{"compound": "Y4BSe3", "space_group": "Cmmm", "method": "HSEsol", "volume per atom [Å³ per atom]": 22.3}
{"compound": "tetragonal CaF₂", "space_group": "P4₂/mnm", "method": "HSE06 hybrid DFT", "volume per atom [Å³ per atom]": 16.1, "lab value": "CaF2 (Fm-3m): volume = 13.59 Å³/atom (298 K, diffraction)"}